When cubic MgMoO3(SeO3) (P213, No. 198) is calculated with r2SCAN+U, the calculated smallest direct gap is 3.91 eV.
When triclinic NaFeS2 (P1, No. 1) is calculated with DFT-r2SCAN, the calculated smallest direct gap is 0.76 eV.
When orthorhombic Ni2SiO4 (Cmmm, No. 65) is calculated with r2SCAN+U+rVV10, the calculated smallest direct gap is 3.91 eV.
In experiments on WSe2 (P63/mmc), the smallest direct gap is 1.62 eV (spectroscopic ellipsometry). We ran DFT-PBE on rhombohedral WSe2 (R3m, No. 160) and found that its calculated smallest direct gap is 1.55 eV.
When rhombohedral Ra2BiTaO6 (R-3m, No. 166) is calculated with DFT-HSE06, the calculated smallest direct gap is 2.89 eV, the ρ is 9.46 g/cm³ and the energy above the convex hull of competing phases is 31 meV per atom.
We ran DFT-HSE06 on tetragonal CsMnF4 (P4/n, No. 85) and found that its calculated smallest direct gap is 3.62 eV.
We ran r2SCAN+U+rVV10 on monoclinic Mn4AsCl5 (C2/m, No. 12) and found that its calculated smallest direct gap is 2.18 eV.
When monoclinic KBaLu3O6 (C2, No. 5) is calculated with DFT-HSE06, the calculated smallest direct gap is 5.36 eV.
We ran DFT-HSE06 on Li4TiO4 (Cmcm) and found that its calculated smallest direct gap is 6.62 eV, its ρ is 2.62 g/cm³ and its energy above the convex hull of competing phases is -13 meV per atom.
We ran DFT-HSE06 on orthorhombic Sr2Sn (Pnma, No. 62) and found that its calculated smallest direct gap is 0.59 eV.
We ran r2SCAN+U+rVV10 on K3CrF6 (Fm-3m) and found that its calculated smallest direct gap is 4.33 eV.
We ran DFT-HSE06 on monoclinic Pd3SeS3Cl2 (Cm, No. 8) and found that its calculated smallest direct gap is 1.76 eV.
We ran DFT-HSE06 on rhombohedral KAs2O3Cl (R3m, No. 160) and found that its calculated smallest direct gap is 5.47 eV.
We ran DFT-r2SCAN on cubic K2ReMnH6 (Fm-3m, No. 225) and found that its calculated smallest direct gap is 0.23 eV.
When CrVO4 (C2/m) is calculated with r2SCAN+U, the calculated smallest direct gap is 0.78 eV.
When LiCaP (P63/mmc) is calculated with r2SCANh, the calculated smallest direct gap is 2.48 eV and the ρ is 2.24 g/cm³.
We ran DFT-HSE06 on triclinic Sm4Fe3GeO12 (P-1, No. 2) (remark: 4f levels left out) and found that its calculated smallest direct gap is 1.97 eV.
We ran r2SCAN+U on Cs2NiO3 (P-1) and found that its calculated smallest direct gap is 1.00 eV.
When cubic CsCaYF6 (F-43m, No. 216) is calculated with DFT-HSE06, the calculated smallest direct gap is 9.26 eV.
We ran DFT-PBE on orthorhombic Sr2PdO3 (Immm, No. 71) and found that its calculated smallest direct gap is 0.51 eV.
When ZnInGaS4 (R3m) is calculated with DFT-HSE06, the calculated smallest direct gap is 0.79 eV.
We ran r2SCAN+U on monoclinic Na2CoGeO4 (Pc, No. 7) and found that its calculated smallest direct gap is 2.57 eV.
When Ba3LaAcSb2Se3 (R3m) is calculated with r2SCAN+rVV10, the calculated smallest direct gap is 0.65 eV.
When tetragonal Na5(CN)(CN2)2 (I4mm, No. 107) is calculated with DFT-HSE06, the calculated smallest direct gap is 4.87 eV.